DFT results

Calculations on NiSeS in P3m1 with r2SCAN+rVV10 yield a ΔE_f of -0.34 eV atom⁻¹. Experiment gives YTaO4 (P2/c) an optical gap of 5.1 eV (at an unstated temperature, from absorption and luminescence, on a powder). Calculations on M'-YTaO4 in P2/c with HSE yield a computed band gap E_g of 5.76 eV. With r²SCAN, we obtain for Dy6ReO12 in R-3 a G of 42 GPa and a tensile modulus of 115 GPa. With HSE, we obtain for HgCdTe2 in R3m a computed band gap E_g of 0.54 eV. Calculations on Sm3Au3Bi4 in I-43d with r²SCAN yield a ρ of 11.77 g/cm3 and a formation energy with respect to competing phases of -41 meV/atom. Calculations on Na11LiAl4F24 in R-3 with a symmetry test for piezoelectricity yield a (e31,f²/ε)_max of 0.0 GPa, a d_h of 0.0 pC/N, a maximum shear-mode piezoelectric charge coefficient of 0.0 pC/N and a highest piezoelectric coupling k² for thickness-shear vibration of 0.0 %. With r²SCAN, we obtain for AgZn2AuO4 (1 0 0) in C2/m a surface formation energy of 0.73 J m-2. With r²SCAN, we obtain for half-Heusler TaFeSb (3 3 1) (ISPIN = 1) (remark: may be polar) a surface formation energy of 2.35 J m-2. Calculations on GaSbTe in R-3m with r2SCAN+rVV10 yield a ρ of 5.52 g/cm3, a formation energy with respect to competing phases of 33 meV/atom and an E_coh of 3.02 eV atom⁻¹. With r2SCAN+U, we obtain for Nd3Ni2TaO9 in P21/c (remark: 4f levels left out) a computed smallest direct gap of 3.82 eV. Calculations on RhPdAl2 in Fm-3m (wavelength: 633, thickness: 10) with GGA-PBEsol yield a CIE 1976 colour parameter b* of 9, a C* of 11, a flat-surface absorptance averaged over the solar spectrum of 38 %, a light transmittance τ_v of a layer of thickness 10 nm under daylight illumination of 51 %, a width of the photon-energy interval showing hyperbolic behaviour of 0.00 eV and a polarization contrast in reflectance at 633 nm of 0 points. Calculations on AgBS2 in I-42d with r2SCAN+rVV10 yield a ΔE_f of -0.34 eV atom⁻¹. Calculations on Ag3CuZnBeSi2Se7S in P1 with Kwant, on bands from HSE06 with spin-orbit coupling yield a peak forward tunneling current density of 1.4 log₁₀ of A/cm², an area-specific tunnel resistance at V = 0 of -2.9 log₁₀ of Ω cm² and a tunneling current density at 0.3 V reverse bias of 3.1 log₁₀ of A/cm². Calculations on PtB in P-3m1 with Meep, on r2SCAN yield a wire-grid polarizer extinction ratio at 193 nm of 26.0 dB and a WGP transmittance at 193 nm of 28 %. With r2SCAN+rVV10, we obtain for LiGe2Br5 (1 0 0) in Cm a surface formation energy of 0.14 J m-2. With r2SCAN+rVV10, we obtain for TiSCl in Pmmn a G of 27 GPa and a tensile modulus of 64 GPa. Calculations on LiPt2In2Sn in P63/mmc with r²SCAN yield a volume per atom of 18.7 A^3/atom. Calculations on LiIn2AsSe2 in I-4m2 with HSE yield a computed smallest direct gap of 1.42 eV. Calculations on Se2S in P21/c with HSE yield a computed smallest direct gap of 2.56 eV. Calculations on β-LiGaO2 (wavelength: 193, thickness: 1200, diameter: 40, bias: 3, gap: HSE06, bands: semilocal) with AMSET (on r2SCAN's bands) yield a photodiode electron mobility μ_n of 125.7 cm2/V·s and a hole mobility in the photodiode of 10.9 cm2/V·s. With r2SCAN+rVV10, we obtain for WMoTeSe3 in Pmn21 an incompressibility of 47 GPa. Calculations on CaLu3AlSiO9 in P21/c with r²SCAN yield a ρ of 6.55 g/cm3 and an E_coh of 6.83 eV atom⁻¹. When LiVO3 (C2/c) is measured, the band gap is 3.1 eV (powder, 295 K, diffuse reflectance). With HSE, we obtain for monoclinic LiVO3 a computed smallest direct gap of 4.76 eV. Calculations on AgHg3 (3 3 1) in Pm-3m with r²SCAN yield a surface formation energy of 0.23 J m-2. When Li2Si2O5 (Ccc2) is measured, the volume is 11.23 Å³/atom (293 K, diffraction). With r²SCAN, we obtain for Li2Si2O5 in Imm2 a volume per atom of 10.6 A^3/atom. With vdW-DF3-opt2, we obtain for CaNd2Te8Se2 in P-4m2 (remark: 4f moments left out) a total magnetic moment per atom of 0.00 μB per atom. Calculations on MgNi4O8 in R-3m with r2SCAN+U yield a thermal-conductivity-weighted median phonon mean free path Λ_50 at 300 K (Boltzmann transport, r2SCAN with Hubbard U) of 76.6 nm, a four-phonon scattering fraction for heat-carrying modes at 300 K from the Boltzmann transport equation with r2SCAN+U of 2.8 % and a relative increase in r²SCAN+U κ_ph at T = 300 K with isotope scattering switched off of 4.0 %. Calculations on Zn3Zr2TiN6 in Pna21 with r2SCANh yield a computed smallest direct gap of 3.95 eV and a ρ of 5.45 g/cm3. Calculations on Mg2NiO3 in P-3m1 with r2SCAN+U (remark: the magnetic order is undecided) yield a total magnetic moment per atom of 0.33 μB per atom. Calculations on BiSbTe3 in C2/m (temperature: 600, bands: hse06, carriers: electrons, doping: 19) with strained cells' stresses (r2SCAN+rVV10) yield an AMSET input longitudinal modulus of 47 GPa. Calculations on Ag4CdSi2Te7 in C2 with r²SCAN yield a total magnetic moment per atom of 0.00 μB per atom. Calculations on ZnAl3GeN5 in P1 with r²SCAN yield a high-frequency dielectric constant of 4.67, a min. optical phonon freq. (Γ point) of 156 1/cm, a highest zone-centre phonon wavenumber with the longitudinal-optical (LO) correction of 880 1/cm and an average frequency of the IR-active modes of 543 1/cm.